First-principles data

r2SCAN predicts that PtSnF6 (R-3) has a formation energy from the elements of -2.01 eV per atom.
PBE predicts that Bi2NbBr2 (Immm, #71) has a net magnetic moment μ of 0.00 μB/atom.
r2SCAN predicts that LiCaH3 (R-3c) has a ρ_calc of 1.71 g/cm³, an energy above the convex hull of competing phases of 24 meV atom⁻¹ and an E_coh of 2.70 eV per atom.
PBE gives MgCu2-type YFe2 a ρ_calc of 6.94 g/cm³, an energy above the convex hull of competing phases of -8 meV atom⁻¹, an E_coh of 4.74 eV per atom and a density of states at the Fermi energy of 1.19 per eV per atom.
r2SCAN gives LiTi2Cu4In (R-3m, #166) a bulk modulus of 118 GPa.
r2SCAN predicts that BaWO4 (Cmc21, #36) has a formation energy from the elements of -2.77 eV per atom. In experiments on BaWO4 (I41/a), the formation enthalpy is -407.7 kcal/mol (298 K).
HSE06 predicts that double perovskite La2NiMnO6 (P21/c, #14) has a maximum local magnetic moment of 2.68 μB, a magnetization of 0.50 T and an energy gain of the FM state over the most stable alternative spin configuration of 25 meV per magnetic atom. Experiment gives it a saturation moment per atom of 0.496 μB (double perovskite, ceramic, low temperature). Experiment gives La2NiMnO6 (double perovskite) an ordered moment of 3 μB (ceramic, for Mn, neutron diffraction).
r2SCAN gives CaBeH4 (Cmcm) a ρ_calc of 1.39 g/cm³, an energy above the convex hull of competing phases of 11 meV atom⁻¹ and an E_coh of 2.99 eV per atom.
r2SCAN predicts that CaAl2S4 (I-4, #82) has a theoretical minimum direct band gap of 4.67 eV. Measurements on CaAl2S4 (Fddd) find a band gap of 4.83 eV (single crystal, 13 K, optical absorption).
r²SCAN+rVV10 gives RhTe8 (P-1, #2) a mean atomic volume of 30.5 A^3/atom.
r²SCAN0 predicts that theta-Al2O3 has a theoretical minimum direct band gap of 8.37 eV, a ρ_calc of 3.69 g/cm³ and an energy above the convex hull of competing phases of 26 meV atom⁻¹. In the lab, Al2O3 (C2/m) shows a density of 3.56 g/cm³ (θ, 293 K). In the lab, Al2O3 (α, R-3c) shows a band gap of 8.7 eV (single crystal).
r2SCAN predicts that TlCoTi2O6 (P-31m, #162) has a mean atomic volume of 14.6 A^3/atom.
r²SCAN+rVV10 gives Fe2VO5 (P-1, #2) a maximum local magnetic moment of 3.80 μB, a magnetization of 0.58 T, an absolute value of the spin polarization at E_F of 100 % and an energy gain of the FM state over the most stable alternative spin configuration of -139 meV per magnetic atom.
r2SCAN gives LiMgAlH6 (P21, #4) a mean atomic volume of 8.8 A^3/atom.
r2SCAN predicts that CrVO4-type TiPO4 (Cmcm, #63) has a mean atomic volume of 11.2 A^3/atom. Measurements on it find a volume of 11.09 Å³/atom (diffraction).
r2SCAN gives TmTiSbO6 (P312, #149) (remark: 4f moments left out) a net magnetic moment μ of 0.00 μB/atom.